DFT results

| Formula | Space group | Case | experiment | Functional | Remark | Result |
|---|---|---|---|---|---|---|
| Ba₂ScAuO₄ | P4/mmm, #123 | constrained to the Ba₂ScAgO₄ lattice | - | PBEsol | without LO-TO splitting | ω_max(Γ) 670 cm-1 |
| rock salt YN | Fm3̄m, #225 | uniaxially strained by -1.5% along [001] | unstrained YN (Fm-3m): band gap = 1.5 eV | HSE06 | - | calculated bandgap 1.0 eV |
| Ba₂SrBr₆ | P6̄2m, #189 | - | - | LAK | - | reciprocal of the direction-averaged inverse hole effective mass 1.121 m_0 |
| MgAgInAl | Cm | - | - | HSE06 | - | near-Fermi-level density of states (DOS, window half-width ≈ 0.2 eV) 0.228 states/eV per atom; mean Fermi velocity ⟨v_F⟩ 11.51 10⁵ m/s |
| In₂Ga₅P₄As₃ | Cm, #8 | - | - | r2SCAN | - | cell length a 17.51 angstrom; unit-cell parameter b 4.001 angstrom; length of lattice vector c 9.809 angstrom; crystal density 4.830 g/cm^3; nearest-neighbor distance averaged over all atoms 2.412 angstrom; β (conventional cell) 111.9 ° |
| MgPb3SnS5 | R3m | -3.6% uniaxial strain along [0001], other dimensions held | - | HSE06 | - | calculated direct band gap 0.532 eV; E_strain 9.922 meV/atom; longitudinal stress in uniaxial tension (+) or compression (−) -3.667 GPa |
| Ge₂Si₃C₃ | P3m1, #156 | +3% shear deformation between [112̄0] and [11̄00] | - | AM05 | - | near-Fermi-level density of states (DOS, window half-width ≈ 0.2 eV) 0.312 states/eV per atom; E_strain -4.025 meV/atom; tangential stress 2.858 GPa |
| LuAlNb₂O₈ | Cm, #8 | - | - | PBEsol | doubtful | reciprocal of the direction-averaged inverse hole effective mass 4.625 m_0 |
| Sc₃Au₂Rh | P4/mmm, #123 | - | - | PBEsol | - | elastic stiffness c33 176.9 GPa; elastic stiffness c44 49.52 GPa; direction-averaged Drude plasma frequency 5.518 eV; intraband plasma frequency ω_p (E ∥ ab) 5.915 eV; c-axis unscreened plasma energy 4.621 eV; product of resistivity and electron mean free path, averaged over directions 9.331 10⁻¹⁶ Ω m² |
| NaAl2BiO6 | R3 | - | - | PBEsol | without LO-TO splitting | ω_max(Γ) 717 cm-1 |
| Cd₅MgS₄Se₂ | Pmm2, #25 | - | - | r2SCAN | - | cell length a 4.192 angstrom; unit-cell parameter b 12.59 angstrom; length of lattice vector c 5.918 angstrom; crystal density 4.639 g/cm^3; nearest-neighbor distance averaged over all atoms 2.537 angstrom; average nearest-neighbor distance around Se (CN = 4) 2.621 angstrom |
| ScAlN₂ | P4/mmm, #123 | -2.4% (001) biaxial strain | - | r2SCAN | - | V/N 10 Å³/atom |
| Zr₂N | I4₁/amd, #141 | +4.5% (001) biaxial strain | - | rev-vdW-DF2 | - | softest optical mode frequency at q = 0 (negative if unstable) 159.8 cm-1 |
| V₂Rh | Fd3̄m, #227 | - | - | HSE06 | - | near-Fermi-level density of states (DOS, window half-width ≈ 0.2 eV) 0.436 states/eV per atom; polycrystalline shear modulus in the Voigt-Reuss-Hill approximation 85.51 GPa; aggregate Young's modulus Y (VRH) 228.8 GPa; elastic stiffness c11 304.2 GPa; elastic stiffness c12 200.3 GPa; elastic stiffness c44 119.4 GPa |
| Sr₂Ag₈ZnHg | P6̄m2, #187 | - | - | HSE06 | - | calculated bandgap 0.0 eV |
| WGeSi | C2/c | - | - | PET-OMat-S (machine-learned potential) | - | bulk modulus 185 GPa |
| Ba₂LaTaO₆ | R3̄, #148 | - | - | LDA | - | E_form -3.5 eV/atom |
| Ag2Ga5Al | I4/mmm | - | - | HSE06 | - | near-Fermi-level density of states (DOS, window half-width ≈ 0.2 eV) 0.371 states/eV per atom |
| CaGa2SiP4 | I-42m | - | - | r2SCAN | - | reciprocal of the direction-averaged inverse hole effective mass 0.514 m_0; highest Γ-point phonon frequency of the simulation cell 483.1 cm-1 |
| Pd₂Si | P6̄2m, #189 | - | volume = 13.94 Å³/atom (diffraction) | AM05 | - | V/N 14 Å³/atom |
| MnIr₂Ga | P4/mmm, #123 | - | - | PBEsol | - | softest optical mode frequency at q = 0 (negative if unstable) 98.12 cm-1 |
| Ca₃La₂ | R3̄m, #166 | at a pressure of 2 GPa | - | HSE06 | - | V/N 38 Å³/atom |
| CsNa₂As | R3m, #160 | - | - | MACE-MPA-0 (machine-learned potential) | - | bulk modulus 12 GPa |
| InNbO₄ | F4̄3m, #216 | - | - | WC | - | softest optical mode frequency at q = 0 (negative if unstable) -38.59 cm-1 |
| Lu₂WO₆ | I4̄2m, #121 | - | - | TASK | doubtful | reciprocal of the direction-averaged inverse hole effective mass 2.053 m_0 |
| Mn2FeGa | F-43m | -1% biaxial strain in the (001) plane | unstrained Mn2FeGa (tetragonal Heusler (D0_22-type), I4/mmm): saturation moment per atom = 0.1775 μB (5 K, magnetometry) | revTPSS | - | magnetic moment per atom 1.7 μB per atom |
| Ta₄GeSn₃ | P4̄3m, #215 | - | - | r2SCAN+rVV10 | - | E_form 1.5 eV/atom |
| Cs4Li4Te3Se | I4mm | - | - | optB88-vdW | - | reciprocal of the direction-averaged inverse hole effective mass 0.825 m_0 |
| ZnNbPt₂ | P4/mmm, #123 | constrained to the MgNbPt₂ lattice | - | LAK | doubtful | mean Fermi velocity ⟨v_F⟩ 5.803 10⁵ m/s |
| CsI | P63/mmc | - | - | HSE06 | - | softest optical mode frequency at q = 0 (negative if unstable) 35.88 cm-1 |
| LiCN | Pmmn | - | - | LDA | - | calculated bandgap 3.9 eV |
| Al3B2P3Sb2 | R3m | - | - | HSE06 | doubtful: it includes the strain energy of another functional's geometry | E_form -0.1 eV/atom |